Relaxed structures from a DFT study of Ir on Zn's site in ZnS (F-43m)

They can include metastable forms and reference structures, such as a clean host or a free molecule. Learned potentials proposed many of the starting structures, and made any amorphous part.

A periodic cell (IrS64Zn63, charge -2, atomic moments summing to 0.8 μB), relaxed in r2SCAN with forces of up to 0.10 eV/Å left:
128
Lattice="-10.7802 0 10.7802 0 10.7802 10.7802 -10.7802 10.7802 0" pbc="T T T"
Zn -2.374 2.429 0.223
Zn -0.223 2.428 2.376
Zn -5.399 2.719 2.689
Zn -7.986 10.713 2.751
S -4.048 4.06 4.05
S -6.739 6.74 4.044
S -9.426 9.428 4.051
S -12.178 12.115 4.081
Zn -5.393 0.002 5.394
Zn -8.086 2.7 5.386
Zn -2.688 2.719 5.4
Zn -5.393 5.397 5.396
Zn -8.091 8.086 5.394
Zn -10.777 10.803 5.373
S -6.74 4.049 6.742
S -9.428 6.733 6.742
S -4.041 6.742 6.742
S -12.121 9.439 6.732
S -6.736 9.433 6.739
S -14.819 12.137 6.739
S -9.424 12.138 6.732
S -12.122 14.842 6.75
Zn -2.749 10.712 7.985
Zn -8.105 5.371 8.106
Zn -10.782 8.089 8.079
Zn -5.393 8.085 8.094
Zn -13.476 10.781 8.079
Zn -8.078 10.8 8.081
Zn -16.166 13.479 8.088
Zn -10.772 13.486 8.078
Zn -13.448 16.204 8.104
S -9.44 4.019 9.446
S -12.123 6.743 9.42
S -6.742 6.731 9.432
S -14.819 9.428 9.422
S -9.427 9.438 9.428
S -4.05 9.428 9.426
S -17.498 12.118 9.406
S -12.123 12.132 9.427
S -6.729 12.138 9.427
S -14.809 14.837 9.43
S -9.428 14.834 9.43
S -12.107 17.559 9.432
Zn -10.775 5.4 10.779
Zn -13.471 8.083 10.772
Zn -8.077 8.091 10.784
Zn -16.173 10.783 10.775
Zn -10.776 10.786 10.777
Zn -5.371 10.803 10.778
Zn -18.839 13.451 10.782
Zn -13.47 13.485 10.78
Zn -8.077 13.487 10.773
Zn -16.138 16.203 10.795
Zn -10.773 16.207 10.773
Zn -13.373 18.988 10.811
Ir -11.045 0.806 11.041
S -9.414 6.742 12.126
S -14.835 6.751 12.113
S -17.489 9.398 12.105
S -12.12 9.432 12.123
S -6.729 9.44 12.123
S -14.815 12.131 12.125
S -9.424 12.132 12.124
S -12.119 14.837 12.121
S -6.746 14.843 12.122
S -17.486 14.852 12.119
S -14.779 17.569 12.105
S -9.429 17.557 12.109
S -12.064 20.406 12.068
S -12.16 4.191 12.163
S -4.078 12.114 12.181
S -19.957 12.142 12.272
Zn -8.101 16.204 13.449
Zn -10.809 18.985 13.374
Zn -13.5 5.46 13.503
Zn -16.167 8.081 13.463
Zn -10.77 8.082 13.471
Zn -13.472 10.782 13.474
Zn -8.078 10.78 13.477
Zn -16.168 13.491 13.472
Zn -10.777 13.486 13.471
Zn -18.905 16.115 13.501
Zn -13.466 16.21 13.467
Zn -16.17 18.855 13.471
Zn -13.482 21.524 13.485
S -12.109 6.752 14.837
S -14.818 9.427 14.818
S -9.42 9.428 14.822
S -17.476 12.14 14.844
S -12.121 12.131 14.817
S -6.737 12.137 14.821
S -20.284 14.754 14.76
S -14.803 14.843 14.807
S -9.428 14.837 14.811
S -17.521 17.499 14.809
S -12.103 17.568 14.78
S -14.844 20.186 14.846
Zn -18.891 13.514 16.121
Zn -21.514 16.136 16.133
Zn -10.792 16.205 16.139
Zn -13.462 8.082 16.166
Zn -16.166 10.788 16.169
Zn -10.774 10.783 16.175
Zn -13.466 13.492 16.172
Zn -16.168 16.172 16.17
Zn -18.85 18.854 16.173
Zn -13.469 18.855 16.171
S -12.103 9.396 17.491
S -14.841 12.142 17.48
S -9.401 12.117 17.499
S -17.505 14.809 17.509
S -12.111 14.852 17.488
S -20.202 17.502 17.502
S -14.803 17.496 17.525
S -17.509 20.211 17.512
Zn -10.773 13.449 18.843
Zn -18.842 16.171 18.843
Zn -16.116 13.514 18.895
Zn -13.491 16.114 18.908
Zn -21.468 18.917 18.902
Zn -16.169 18.851 18.85
Zn -18.905 21.508 18.907
S -12.272 12.145 19.953
S -17.5 17.502 20.204
S -14.754 14.753 20.288
S -20.254 20.279 20.256
Zn -16.13 16.136 21.514
Zn -18.9 18.917 21.47

A periodic cell (IrS27Zn26, charge -2, atomic moments summing to 0.9 μB), relaxed in r2SCAN with forces of up to 0.24 eV/Å left:
54
Lattice="-8.0852 0 8.0852 0 8.0852 8.0852 -8.0852 8.0852 0" pbc="T T T"
Zn -5.358 8.054 2.727
S -4.041 4.036 4.044
S -9.439 9.426 4.045
S -6.743 6.706 4.051
Zn -2.732 8.057 5.35
Zn -5.407 5.378 5.407
Zn -8.082 8.085 5.374
Zn -10.775 10.781 5.397
S -6.739 4.032 6.746
S -9.432 6.73 6.738
S -4.047 6.707 6.742
S -12.128 9.426 6.733
S -6.734 9.424 6.738
S -9.43 12.127 6.738
Ir -8.095 0.489 8.086
Zn -8.085 5.382 8.086
Zn -10.797 8.085 8.088
Zn -5.372 8.085 8.082
Zn -13.517 10.739 8.109
Zn -8.085 10.796 8.085
Zn -10.712 13.532 8.149
S -9.427 4.036 9.431
S -12.122 6.705 9.426
S -6.736 6.733 9.434
S -9.433 9.423 9.435
S -4.043 9.425 9.443
S -12.109 12.142 9.421
S -6.738 12.128 9.431
S -9.35 14.921 9.358
S -14.684 9.459 9.578
Zn -16.156 10.738 10.736
Zn -8.151 13.527 10.717
Zn -10.736 16.126 10.737
Zn -10.765 5.38 10.763
Zn -8.089 8.085 10.798
Zn -10.787 10.803 10.789
Zn -5.397 10.783 10.773
Zn -13.47 13.455 10.786
S -9.427 6.705 12.122
S -12.131 9.443 12.125
S -6.727 9.425 12.127
S -14.833 12.137 12.141
S -9.418 12.135 12.116
S -12.125 14.814 12.13
Zn -8.098 10.735 13.521
Zn -13.466 10.805 13.469
Zn -10.785 13.448 13.471
Zn -16.103 13.528 13.538
Zn -13.52 16.122 13.52
S -9.578 9.463 14.673
S -12.137 12.133 14.84
S -14.903 14.917 14.901
Zn -13.54 13.527 16.1
Zn -10.729 10.732 16.159

A periodic cell (IrS27Zn26, charge +3), relaxed in HSE06 with forces of up to 0.19 eV/Å left:
54
Lattice="-8.0852 0 8.0852 0 8.0852 8.0852 -8.0852 8.0852 0" pbc="T T T"
Zn -2.771 2.761 0.098
Zn -5.322 5.313 0.082
Zn -5.395 2.706 2.693
Zn -2.713 5.388 2.697
Zn -2.781 0.094 2.762
Zn -0.111 2.76 2.753
Zn -8.008 5.313 2.763
Zn -5.331 7.994 2.755
S -4.051 4.037 4.035
S -6.756 6.74 4.047
S -9.435 9.417 4.053
Zn -5.324 0.094 5.307
Zn -7.991 2.761 5.315
Zn -0.098 5.314 5.306
Zn -2.775 7.989 5.312
Zn -2.71 2.707 5.376
Zn -10.767 5.399 5.405
Zn -5.391 5.388 5.371
Zn -8.095 8.082 5.416
Zn -5.419 10.75 5.402
S -6.753 4.058 6.736
S -9.441 6.731 6.73
S -4.069 6.74 6.739
S -12.116 9.417 6.736
S -6.751 9.423 6.732
S -9.431 12.107 6.74
Zn -5.333 2.761 7.973
Zn -2.781 5.315 7.984
Zn -8.096 5.427 8.075
Zn -10.754 8.082 8.076
Zn -5.438 8.084 8.076
Zn -8.094 10.745 8.078
Ir -8.088 16.106 8.082
S -14.917 9.356 9.335
S -9.434 4.057 9.419
S -12.121 6.74 9.417
S -6.748 6.731 9.423
S -9.438 9.423 9.421
S -4.073 9.416 9.419
S -12.14 12.11 9.441
S -6.756 12.108 9.416
S -9.406 14.864 9.381
Zn -5.424 5.402 10.748
Zn -8.095 8.084 10.735
Zn -10.77 10.751 10.753
S -9.431 6.741 12.106
S -12.136 9.444 12.121
S -6.754 9.416 12.102
S -14.815 12.109 12.117
S -9.46 12.108 12.124
S -12.137 14.792 12.12
S -12.132 12.108 14.799
S -9.349 9.345 14.913
S -14.87 14.864 14.856

A periodic cell (IrS27Zn26, charge +2, net moment 1 μB), relaxed in HSE06 with forces of up to 0.19 eV/Å left:
54
Lattice="-8.0852 0 8.0852 0 8.0852 8.0852 -8.0852 8.0852 0" pbc="T T T"
Zn -2.744 2.723 0.033
Zn -5.348 5.377 0.059
Zn -2.732 0.086 2.734
Zn -5.388 2.71 2.69
Zn -0.036 2.722 2.747
Zn -2.679 5.348 2.683
Zn -8.017 5.375 2.732
Zn -5.302 7.994 2.778
S -4.036 4.028 4.041
S -6.726 6.725 4.075
S -9.416 9.423 4.065
Zn -5.343 0.084 5.342
Zn -8.043 2.724 5.329
Zn -0.057 5.377 5.348
Zn -2.774 7.999 5.302
Zn -2.687 2.711 5.392
Zn -5.393 5.348 5.399
Zn -10.761 5.409 5.402
Zn -8.074 8.084 5.419
Zn -5.4 10.773 5.402
S -9.42 6.728 6.741
S -4.066 6.728 6.731
S -12.099 9.421 6.746
S -6.735 9.436 6.74
S -9.416 12.132 6.744
S -6.751 4.003 6.753
Zn -5.332 2.721 8.04
Zn -2.725 5.377 8.021
Ir -8.08 0.072 8.084
Zn -8.08 5.396 8.081
Zn -10.743 8.082 8.087
Zn -5.415 8.084 8.076
Zn -8.08 10.774 8.083
S -9.408 4.004 9.411
S -12.089 6.727 9.436
S -6.738 6.728 9.422
S -9.423 9.434 9.426
S -4.059 9.425 9.419
S -12.113 12.137 9.44
S -6.739 12.132 9.423
S -9.363 14.902 9.372
S -14.789 9.325 9.459
Zn -8.085 8.083 10.744
Zn -5.4 5.41 10.762
Zn -10.759 10.772 10.761
S -9.432 6.729 12.094
S -6.743 9.423 12.102
S -12.124 9.459 12.123
S -14.807 12.137 12.134
S -9.44 12.139 12.113
S -12.12 14.823 12.124
S -9.455 9.335 14.788
S -12.134 12.139 14.809
S -14.877 14.904 14.884

A periodic cell (IrS27Zn26, charge +1, net moment 2 μB), relaxed in HSE06:
54
Lattice="-8.0852 0 8.0852 0 8.0852 8.0852 -8.0852 8.0852 0" pbc="T T T"
Zn -5.377 5.358 0.052
Zn -2.682 0.018 2.688
Zn -5.369 2.667 2.708
Zn -0.03 2.747 2.722
Zn -8.021 5.352 2.721
Zn -2.71 5.399 2.699
Zn -5.377 8.086 2.715
S -4.042 4.032 4.043
S -6.73 6.741 4.046
S -9.421 9.421 4.034
Zn -5.404 0.017 5.396
Zn -8.057 2.744 5.365
Zn -2.717 2.667 5.377
Zn -10.771 5.409 5.4
Zn -5.376 5.399 5.385
Zn -0.065 5.352 5.363
Zn -8.08 8.088 5.396
Zn -5.395 10.779 5.396
S -6.737 4.061 6.739
S -9.433 6.747 6.74
S -4.031 6.744 6.735
S -6.732 9.426 6.736
S -9.443 12.08 6.729
S -12.148 9.417 6.753
Zn -2.707 5.36 8.031
Zn -10.793 2.738 8.104
Zn -5.376 2.74 8.065
Zn -8.086 5.417 8.085
Ir -16.163 8.092 8.09
Zn -10.779 8.088 8.091
Zn -5.391 8.088 8.079
Zn -8.085 10.757 8.085
S -9.433 4.061 9.432
S -12.138 6.744 9.436
S -6.736 6.747 9.432
S -14.833 9.449 9.443
S -9.437 9.426 9.436
S -4.021 9.418 9.418
S -12.117 12.143 9.44
S -6.726 12.08 9.443
S -9.348 14.794 9.371
Zn -5.399 5.41 10.771
Zn -8.091 8.088 10.774
Zn -10.774 10.78 10.774
S -9.44 6.741 12.126
S -12.126 9.449 12.129
S -6.749 9.421 12.138
S -14.813 12.143 12.139
S -9.441 12.142 12.119
S -12.126 14.832 12.128
Zn -10.79 8.086 13.459
S -9.417 9.445 14.821
S -12.136 12.142 14.816
S -14.904 14.79 14.885

A periodic cell (IrS27Zn26, net moment 3 μB), relaxed in HSE06:
54
Lattice="-8.0852 0 8.0852 0 8.0852 8.0852 -8.0852 8.0852 0" pbc="T T T"
Zn -5.383 5.389 0.006
Zn -2.699 0.007 2.699
Zn -5.389 2.699 2.695
Zn -8.08 5.388 2.702
S -4.042 4.04 4.043
S -6.736 6.737 4.045
S -9.431 9.432 4.042
Zn -5.386 0.008 5.386
Zn -8.085 2.703 5.388
Zn -2.695 2.699 5.39
Zn -10.778 5.396 5.393
Zn -5.39 5.394 5.391
Zn -0.005 5.389 5.384
Zn -8.086 8.092 5.389
S -6.737 4.04 6.739
S -9.43 6.738 6.74
S -4.043 6.737 6.738
S -12.128 9.432 6.739
S -6.737 9.431 6.739
S -9.432 12.126 6.738
Zn -10.782 2.703 8.086
Zn -5.388 2.703 8.084
Zn -8.085 5.394 8.085
Zn -2.701 5.39 8.08
Zn -10.781 8.092 8.085
Zn -5.389 8.091 8.086
Zn -8.085 10.785 8.085
Ir -8.084 16.16 8.086
S -9.431 4.04 9.434
S -12.126 6.737 9.434
S -6.739 6.738 9.432
S -14.811 9.44 9.444
S -9.431 9.431 9.433
S -4.04 9.432 9.433
S -12.127 12.127 9.435
S -6.737 12.125 9.434
S -9.445 14.804 9.448
Zn -8.086 2.703 10.783
Zn -10.779 5.394 10.78
Zn -5.393 5.397 10.777
Zn -13.47 8.088 10.786
Zn -8.085 8.092 10.781
Zn -10.78 10.784 10.78
S -9.432 6.737 12.128
S -12.127 9.437 12.129
S -6.737 9.432 12.13
S -14.819 12.127 12.128
S -9.435 12.127 12.129
S -12.127 14.82 12.129
Zn -10.784 8.088 13.471
Zn -13.476 10.784 13.476
S -9.442 9.44 14.814
S -12.127 12.127 14.821
S -14.807 14.804 14.81

A periodic cell (IrS27Zn26, charge -1, net moment 2 μB), relaxed in HSE06:
54
Lattice="-8.0852 0 8.0852 0 8.0852 8.0852 -8.0852 8.0852 0" pbc="T T T"
Zn -2.67 5.338 2.673
Zn -5.333 8.027 2.753
S -4.04 4.017 4.044
S -9.431 9.42 4.049
S -6.731 6.698 4.066
Zn -2.754 8.029 5.331
Zn -5.411 5.338 5.415
Zn -8.079 8.078 5.385
Zn -10.769 10.777 5.403
S -9.425 6.723 6.745
S -4.06 6.7 6.735
S -12.122 9.42 6.741
S -6.738 9.427 6.741
S -9.428 12.139 6.742
S -6.749 3.977 6.755
Ir -8.091 0.361 8.08
Zn -8.086 5.356 8.085
Zn -10.785 8.077 8.091
Zn -5.384 8.079 8.081
Zn -13.469 10.742 8.134
Zn -8.084 10.797 8.086
Zn -10.726 13.537 8.121
S -9.416 3.977 9.421
S -12.106 6.698 9.439
S -6.744 6.723 9.426
S -9.43 9.427 9.432
S -4.045 9.422 9.432
S -6.739 12.139 9.432
S -12.108 12.15 9.427
S -9.361 14.917 9.366
S -14.692 9.402 9.566
Zn -8.118 13.536 10.729
Zn -10.745 16.145 10.746
Zn -8.09 8.079 10.785
Zn -16.123 10.743 10.788
Zn -10.781 10.796 10.78
Zn -5.4 10.777 10.77
Zn -13.468 13.477 10.787
S -9.435 6.7 12.109
S -12.129 9.448 12.127
S -6.738 9.421 12.124
S -14.827 12.15 12.148
S -9.429 12.151 12.106
S -12.127 14.836 12.129
Zn -8.129 10.749 13.466
Zn -13.475 10.796 13.474
Zn -16.135 13.536 13.529
Zn -10.788 13.475 13.468
Zn -13.51 16.145 13.51
S -9.57 9.417 14.682
S -12.149 12.151 14.828
S -14.891 14.918 14.893
Zn -10.788 10.748 16.124
Zn -13.528 13.537 16.137

A periodic cell (IrS27Zn26, charge -2, net moment 1 μB), relaxed in HSE06:
54
Lattice="-8.0852 0 8.0852 0 8.0852 8.0852 -8.0852 8.0852 0" pbc="T T T"
Zn -8.119 5.476 2.646
Zn -5.368 2.702 2.687
Zn -10.709 8.047 2.674
Zn -8.027 10.744 2.78
Zn -5.28 7.987 2.868
S -4.011 4.036 4.052
S -6.728 6.678 4.112
S -9.439 9.426 4.101
Zn -10.774 5.393 5.38
Zn -5.337 5.383 5.441
Zn -8.07 8.079 5.413
Zn -10.765 10.8 5.446
S -6.78 4.094 6.676
S -12.122 9.399 6.698
S -9.44 6.735 6.77
S -3.997 6.725 6.772
S -6.72 9.433 6.762
S -9.419 12.158 6.774
Zn -6.048 2.106 7.618
Ir -7.848 0.495 8.118
Zn -8.074 5.379 8.104
Zn -13.504 5.457 8.06
Zn -10.812 8.107 8.106
Zn -5.357 8.078 8.097
Zn -8.08 10.804 8.102
Zn -10.742 13.507 8.245
S -12.191 12.082 9.324
S -6.726 6.733 9.446
S -9.436 9.44 9.442
S -4.005 9.43 9.44
S -6.72 12.146 9.446
S -9.33 14.941 9.374
S -9.376 3.983 9.457
S -12.092 6.703 9.471
S -14.599 9.435 9.801
Zn -10.867 10.849 10.717
Zn -13.418 13.4 10.73
Zn -10.716 5.354 10.775
Zn -8.08 8.097 10.786
S -9.401 6.713 12.135
S -6.717 9.44 12.114
S -9.459 12.161 12.061
S -12.115 14.8 12.094
S -12.054 9.45 12.196
S -14.802 12.178 12.199
Zn -8.141 10.808 13.421
Zn -10.738 8.075 13.503
Zn -13.444 10.8 13.49
Zn -13.478 16.109 13.458
Zn -16.106 13.557 13.58
S -9.407 9.42 14.74
S -12.101 12.141 14.859
S -14.842 14.946 14.91
Zn -10.702 10.727 16.13

A periodic cell (IrS27Zn26, charge -3), relaxed in HSE06:
54
Lattice="-8.0852 0 8.0852 0 8.0852 8.0852 -8.0852 8.0852 0" pbc="T T T"
Zn -2.267 2.245 0.266
Zn -0.337 2.195 2.067
Zn -5.436 2.75 2.702
S -4.037 4.074 4.032
S -6.753 6.748 4.016
S -9.459 9.419 4
Zn -2.869 7.952 5.244
Zn -2.639 2.743 5.359
Zn -5.427 5.41 5.362
Zn -13.464 8.035 5.443
Zn -8.078 8.127 5.361
Zn -7.628 2.142 6.155
S -9.413 6.765 6.726
S -12.059 9.471 6.712
S -6.737 9.464 6.73
S -9.415 12.18 6.737
S -6.63 4.128 6.825
S -4.095 6.705 6.752
Ir -8.263 0.657 8.045
Zn -8.054 5.453 8.1
Zn -10.754 8.114 8.093
Zn -5.388 8.131 8.087
Zn -8.078 10.825 8.093
Zn -10.7 13.591 8.137
Zn -13.327 10.859 8.151
S -9.448 4.165 9.402
S -12.121 6.733 9.392
S -14.57 9.404 9.379
S -6.762 12.195 9.437
S -9.399 14.991 9.391
S -6.718 6.787 9.482
S -4.081 9.415 9.514
S -9.414 9.462 9.464
S -12.022 12.211 9.5
Zn -10.781 5.421 10.741
Zn -13.452 8.064 10.768
Zn -8.242 13.537 10.759
Zn -10.841 16.065 10.826
Zn -8.076 8.139 10.856
Zn -10.699 10.861 10.903
Zn -13.52 13.432 10.853
S -9.431 6.706 12.106
S -12.185 9.472 12.076
S -14.911 12.082 12.076
S -6.687 9.45 12.191
S -9.316 12.12 12.215
S -12.133 14.745 12.209
Zn -13.47 10.92 13.457
Zn -10.759 13.342 13.527
Zn -16.044 13.528 13.48
S -9.795 9.443 14.459
S -12.135 12.109 14.912
S -14.945 14.997 14.887
Zn -13.541 13.555 16.041

A periodic cell (IrS27Zn26, charge +1), relaxed in HSE06:
54
Lattice="-8.0852 0 8.0852 0 8.0852 8.0852 -8.0852 8.0852 0" pbc="T T T"
Zn -5.412 5.449 0.036
Zn -2.696 0.068 2.697
Zn -2.663 5.289 2.665
Zn -8.048 5.448 2.676
Zn -8.048 10.764 2.744
Zn -5.264 7.963 2.823
S -4.04 4.004 4.045
S -6.719 6.696 4.101
S -9.41 9.423 4.069
Zn -2.818 7.971 5.266
Zn -5.389 0.068 5.387
Zn -5.417 5.289 5.424
Zn -10.78 5.417 5.391
Zn -0.038 5.447 5.409
Zn -8.073 8.074 5.418
Zn -10.767 10.786 5.406
Zn -5.406 10.796 5.404
S -4.093 6.7 6.722
S -6.738 9.438 6.742
S -9.421 12.143 6.748
S -6.769 3.935 6.772
S -9.419 6.716 6.751
S -12.105 9.423 6.76
Zn -2.673 5.447 8.048
Zn -2.743 10.767 8.044
Ir -8.083 0.298 8.088
Zn -8.085 5.358 8.085
Zn -10.755 8.073 8.097
Zn -5.414 8.076 8.075
Zn -13.43 10.761 8.125
Zn -8.084 10.786 8.087
S -9.313 14.991 9.316
S -9.399 3.935 9.401
S -6.749 6.717 9.42
S -9.43 9.437 9.431
S -4.063 9.427 9.412
S -6.745 12.145 9.425
S -12.098 12.172 9.433
S -12.073 6.697 9.452
S -14.686 9.283 9.574
Zn -5.392 5.416 10.778
Zn -8.095 8.075 10.754
Zn -10.766 10.796 10.764
Zn -5.402 10.788 10.767
S -9.449 6.7 12.074
S -6.758 9.427 12.105
S -12.128 9.478 12.127
S -9.438 12.175 12.095
S -12.127 14.857 12.127
S -14.821 12.172 12.159
Zn -8.124 10.77 13.423
S -9.567 9.296 14.683
S -12.16 12.174 14.82
S -14.941 14.991 14.941

A periodic cell (IrS27Zn26, charge +3), relaxed in DD-RSH-CAM with forces of up to 0.11 eV/Å left:
54
Lattice="-8.0852 0 8.0852 0 8.0852 8.0852 -8.0852 8.0852 0" pbc="T T T"
Zn -2.766 2.757 0.096
Zn -5.325 5.313 0.081
Zn -0.111 2.756 2.748
Zn -2.713 5.392 2.696
Zn -2.78 0.097 2.762
Zn -8.009 5.314 2.76
Zn -5.331 7.992 2.755
S -4.053 4.037 4.032
S -6.758 6.74 4.045
S -9.433 9.418 4.053
Zn -5.323 0.096 5.305
Zn -7.994 2.757 5.32
Zn -0.097 5.315 5.309
Zn -2.772 7.989 5.314
Zn -2.711 2.701 5.377
Zn -10.767 5.398 5.405
Zn -5.392 5.39 5.372
Zn -8.095 8.08 5.416
Zn -5.418 10.753 5.402
S -6.753 4.059 6.734
S -9.442 6.731 6.729
S -4.067 6.743 6.742
S -12.119 9.415 6.739
S -6.751 9.425 6.731
S -9.431 12.106 6.738
Zn -5.335 2.76 7.972
Zn -2.779 5.314 7.984
Zn -8.096 5.424 8.076
Zn -10.754 8.081 8.077
Zn -5.439 8.083 8.077
Zn -8.093 10.746 8.078
Ir -8.09 16.106 8.085
S -14.924 9.339 9.323
S -9.436 4.059 9.42
S -12.126 6.74 9.413
S -6.748 6.728 9.424
S -9.439 9.425 9.421
S -4.069 9.417 9.416
S -12.141 12.11 9.439
S -6.755 12.111 9.418
S -9.392 14.883 9.366
Zn -8.094 8.083 10.734
Zn -5.422 5.399 10.751
Zn -10.77 10.752 10.754
Zn -5.397 10.785 10.776
S -9.428 6.742 12.108
S -12.136 9.444 12.121
S -6.757 9.417 12.105
S -14.819 12.108 12.115
S -9.456 12.109 12.125
S -12.134 14.795 12.12
S -12.13 12.108 14.802
S -9.339 9.328 14.922
S -14.885 14.886 14.873

A periodic cell (IrS27Zn26, charge +2, net moment 1 μB), relaxed in DD-RSH-CAM with forces of up to 0.19 eV/Å left:
54
Lattice="-8.0852 0 8.0852 0 8.0852 8.0852 -8.0852 8.0852 0" pbc="T T T"
Zn -5.358 5.384 0.06
Zn -2.732 0.093 2.734
Zn -5.389 2.706 2.687
Zn -2.673 5.335 2.678
Zn -8.016 5.383 2.721
Zn -8.109 10.803 2.748
Zn -5.296 7.984 2.782
S -4.035 4.023 4.041
S -6.725 6.721 4.077
S -9.412 9.425 4.065
Zn -5.343 0.092 5.344
Zn -2.777 7.991 5.298
Zn -5.398 5.334 5.404
Zn -10.765 5.412 5.398
Zn -0.059 5.383 5.357
Zn -8.073 8.08 5.419
Zn -10.769 10.791 5.394
Zn -5.401 10.776 5.403
S -9.42 6.726 6.742
S -4.07 6.725 6.729
S -12.098 9.424 6.75
S -6.734 9.436 6.738
S -9.415 12.132 6.745
S -6.755 3.989 6.757
Zn -2.718 5.383 8.017
Ir -8.077 0.075 8.086
Zn -8.08 5.39 8.082
Zn -10.744 8.079 8.088
Zn -5.415 8.081 8.076
Zn -13.415 10.802 8.053
Zn -8.079 10.77 8.083
Zn -2.745 10.803 8.105
S -9.405 3.99 9.407
S -12.086 6.721 9.437
S -6.739 6.727 9.422
S -9.424 9.435 9.427
S -4.059 9.427 9.415
S -12.107 12.147 9.438
S -6.74 12.133 9.421
S -9.35 14.931 9.354
S -14.795 9.311 9.453
Zn -8.085 8.081 10.745
Zn -5.396 5.413 10.765
Zn -10.759 10.775 10.76
S -9.433 6.725 12.091
S -6.747 9.426 12.102
S -12.124 9.46 12.123
S -14.808 12.147 12.141
S -9.439 12.15 12.106
S -12.122 14.833 12.124
Zn -8.056 10.804 13.413
S -9.446 9.317 14.798
S -12.14 12.149 14.81
S -14.894 14.933 14.897

A periodic cell (IrS27Zn26, charge +1, net moment 2 μB), relaxed in DD-RSH-CAM:
54
Lattice="-8.0852 0 8.0852 0 8.0852 8.0852 -8.0852 8.0852 0" pbc="T T T"
Zn -5.376 5.356 0.057
Zn -2.678 0.016 2.684
Zn -5.366 2.662 2.71
Zn -0.03 2.749 2.723
Zn -8.016 5.349 2.723
Zn -2.711 5.399 2.699
Zn -5.378 8.088 2.715
S -4.042 4.032 4.043
S -6.729 6.743 4.046
S -9.42 9.421 4.033
Zn -5.407 0.015 5.4
Zn -8.058 2.746 5.365
Zn -2.72 2.661 5.376
Zn -0.07 5.349 5.362
Zn -10.772 5.41 5.399
Zn -5.375 5.399 5.386
Zn -8.08 8.087 5.397
Zn -5.395 10.779 5.397
S -6.736 4.064 6.739
S -9.433 6.748 6.739
S -4.031 6.746 6.735
S -6.732 9.427 6.735
S -9.445 12.075 6.727
S -12.151 9.417 6.755
Zn -2.707 5.358 8.027
Zn -10.793 2.738 8.102
Zn -5.376 2.741 8.067
Zn -8.085 5.417 8.085
Ir -16.162 8.09 8.09
Zn -10.779 8.087 8.091
Zn -5.391 8.087 8.08
Zn -8.085 10.755 8.085
S -9.434 4.064 9.432
S -12.139 6.746 9.436
S -6.736 6.747 9.432
S -9.437 9.427 9.436
S -4.019 9.418 9.416
S -14.835 9.452 9.443
S -12.115 12.146 9.441
S -6.724 12.075 9.444
S -9.34 14.791 9.364
Zn -5.397 5.41 10.771
Zn -8.091 8.087 10.773
Zn -10.774 10.78 10.774
S -9.441 6.743 12.125
S -6.75 9.42 12.139
S -12.125 9.451 12.129
S -14.811 12.146 12.14
S -9.443 12.145 12.117
S -12.126 14.834 12.128
Zn -10.789 8.089 13.459
S -9.415 9.448 14.821
S -12.137 12.145 14.815
S -14.912 14.787 14.89

A periodic cell (IrS27Zn26, net moment 3 μB), relaxed in DD-RSH-CAM:
54
Lattice="-8.0852 0 8.0852 0 8.0852 8.0852 -8.0852 8.0852 0" pbc="T T T"
Zn -5.382 5.387 0.006
Zn -2.699 0.007 2.699
Zn -5.389 2.698 2.696
Zn -8.079 5.387 2.703
Zn -5.384 8.087 2.702
S -4.042 4.041 4.043
S -6.736 6.738 4.045
S -9.432 9.432 4.042
Zn -5.386 0.007 5.386
Zn -8.084 2.703 5.387
Zn -2.695 2.698 5.39
Zn -10.778 5.395 5.392
Zn -5.39 5.393 5.391
Zn -0.005 5.388 5.383
Zn -8.085 8.091 5.39
S -6.737 4.041 6.739
S -9.431 6.738 6.739
S -4.043 6.738 6.738
S -12.128 9.432 6.739
S -6.737 9.432 6.739
S -9.432 12.126 6.738
Zn -10.783 2.703 8.086
Zn -5.387 2.703 8.084
Zn -8.085 5.393 8.085
Zn -2.701 5.389 8.08
Zn -10.78 8.091 8.085
Zn -5.389 8.091 8.086
Zn -8.085 10.785 8.085
Ir -8.084 16.162 8.086
S -9.431 4.041 9.433
S -12.126 6.738 9.434
S -6.738 6.738 9.432
S -14.808 9.443 9.448
S -9.431 9.432 9.433
S -4.04 9.433 9.433
S -12.127 12.127 9.435
S -6.737 12.126 9.434
S -9.447 14.802 9.45
Zn -8.086 2.703 10.783
Zn -10.779 5.393 10.78
Zn -5.392 5.396 10.778
Zn -8.085 8.091 10.781
Zn -10.779 10.784 10.78
S -9.432 6.738 12.127
S -12.127 9.437 12.129
S -6.737 9.433 12.13
S -14.819 12.128 12.128
S -9.435 12.127 12.129
S -12.127 14.82 12.129
Zn -10.785 8.087 13.47
Zn -13.476 10.784 13.476
S -9.445 9.443 14.81
S -12.127 12.127 14.821
S -14.805 14.802 14.808

A periodic cell (IrS27Zn26, charge -1, net moment 2 μB), relaxed in DD-RSH-CAM:
54
Lattice="-8.0852 0 8.0852 0 8.0852 8.0852 -8.0852 8.0852 0" pbc="T T T"
Zn -2.668 5.331 2.671
Zn -8.035 10.743 2.706
Zn -5.33 8.017 2.756
S -4.04 4.018 4.044
S -9.431 9.42 4.048
S -6.732 6.694 4.069
Zn -2.757 8.019 5.327
Zn -5.412 5.331 5.417
Zn -8.079 8.077 5.385
Zn -10.769 10.775 5.402
S -9.425 6.723 6.745
S -4.063 6.696 6.737
S -12.123 9.42 6.74
S -6.738 9.428 6.741
S -9.43 12.139 6.741
S -6.751 3.972 6.757
Ir -8.092 0.385 8.078
Zn -8.085 5.355 8.085
Zn -10.785 8.077 8.091
Zn -5.384 8.078 8.081
Zn -13.465 10.742 8.137
Zn -8.084 10.797 8.086
Zn -10.721 13.539 8.12
S -9.414 3.971 9.419
S -12.102 6.694 9.438
S -6.744 6.723 9.426
S -9.43 9.428 9.432
S -4.044 9.422 9.433
S -6.737 12.138 9.433
S -12.105 12.154 9.425
S -9.357 14.922 9.362
S -14.683 9.405 9.574
Zn -8.117 13.539 10.724
Zn -10.744 16.142 10.745
Zn -8.09 8.078 10.786
Zn -10.781 10.796 10.78
Zn -5.399 10.775 10.77
Zn -13.467 13.476 10.787
S -9.434 6.696 12.106
S -12.129 9.448 12.126
S -6.737 9.421 12.125
S -9.426 12.155 12.103
S -12.127 14.837 12.129
S -14.829 12.154 12.151
Zn -8.131 10.75 13.462
Zn -13.475 10.796 13.475
Zn -16.135 13.539 13.534
Zn -10.788 13.474 13.468
Zn -13.511 16.142 13.512
S -9.58 9.422 14.672
S -12.153 12.155 14.83
S -14.895 14.923 14.897
Zn -10.792 10.749 16.122
Zn -13.533 13.539 16.138
